crystal  symmetry  case  theory  remark  volume [Å³/atom]  experiment
InGa3N2As2  Amm2  -  PET-OMat-S (machine-learned potential)  -  18.4  -
gray tin (Sn)  -  -  CHGNet 0.3.0 (machine-learned potential)  -  36.9  volume = 34.19 Å³/atom (diffraction)
B20 CoSi  P2_13  -  PET-MAD-S 1.6 (machine-learned potential)  -  10.5  -
sphalerite (ZnS)  -  +1.6% biaxial strain in the (001) plane  DFT-LDA  -  18.8  unstrained ZnS (F-43m): volume = 20.51 Å³/atom (diffraction)
TiWAl4  Amm2  -  r²SCAN  -  15.3  -
HgInH2O2  C2  -  GGA-PBEsol  -  13.0  -
V2O5  I4/mmm  -  SevenNet-0 (machine-learned potential)  -  16.0  V2O5 (Pmmn): volume = 12.65 Å³/atom (diffraction)
Sn2PO4Cl  Ama2  +1.6% biaxial strain in the (001) plane  GGA-PBEsol  -  17.7  unstrained Sn2PO4Cl (Ama2): volume = 17.37 Å³/atom (diffraction)
Al3NiW  I4mm  at 5 GPa  SevenNet-l3i5 (machine-learned potential)  -  13.5  -
NbW2Si6  Fmmm  -  GGA-PBE  -  14.0  -
MoZrN2  P-6m2  +2% biaxial strain in the (10-10) plane  SevenNet-0 (machine-learned potential)  -  11.0  -
In4PSb3  Cm  -  GGA-PBEsol  -  32.1  -
BiLaNaI  P4/mmm  -  PBE+D3(BJ)  -  34.8  -
MoV3O6  R3  +2.4% biaxial strain in the (0001) plane  PET-OMat-S (machine-learned potential)  -  11.4  -
Pd2CoFeB4  Pm  -  SevenNet-l3i5 (machine-learned potential)  doubtful: it relaxed to a cell whose proportions differ from the given one's by over 8%  9.4  -
Ag3InO2  Cmce  -1% biaxial strain in the (100) plane  PET-OMat-S (machine-learned potential)  doubtful: it relaxed to a cell whose proportions differ from the given one's by over 8%  20.1  -
RuTiO3  R3c  at 5 GPa  GGA-PBEsol  -  9.8  -
beta-Mo2N  -  -3% biaxial strain in the (001) plane  PET-OMAD-S (machine-learned potential)  -  11.4  unstrained Mo2N (I41/amd): volume = 11.76 Å³/atom (diffraction)
B3P2Sb  Imm2  -  MACE-MPA-0 (machine-learned potential)  -  13.8  -
Mo2WNbS8  P3m1  -1% biaxial strain in the (0001) plane  GFN1-xTB (tight binding)  -  16.9  -
Ba3Fe2O6  I4/mmm  -  rigid-ion Morse (force field)  -  15.6  -
Hg3Cd3S5Se  P3m1  -2% biaxial strain in the (0001) plane  GGA-PBEsol  -  25.2  -
hexagonal-diamond Ge  P63/mmc  -1.2% biaxial strain in the (0001) plane  GFN1-xTB (tight binding)  -  23.9  unstrained Ge (Fd-3m): volume = 22.64 Å³/atom (298 K, diffraction)
TiNb3O8  C2/m  -  GGA-PBE  -  11.7  -
Ga3BAs4  R3m  -  GGA-PBEsol  -  20.4  -
Lu2Si2O7  C2/m  +3% biaxial strain in the (001) plane  SevenNet-l3i5 (machine-learned potential)  -  13.0  unstrained Lu2Si2O7 (C2/m): volume = 12.51 Å³/atom (293 K, diffraction)
SiAl2  P6_222  -  GGA-PBEsol  -  15.6  -
ScIn2P2Bi  P-6m2  -  DFT-LDA  -  28.4  -
wurtzite ZnTe  P63mc  -  r²SCAN  -  28.6  volume = 27.59 Å³/atom (diffraction)
NaB  P6_3/mmc  -  optB88-vdW  -  14.9  -
AlB2P3  P3m1  -0.5% uniaxial strain along [0001]  GGA-PBE  -  14.5  -
Li2SiO3  Cmc21  -  DFT-LDA  -  9.4  volume = 9.84 Å³/atom (diffraction)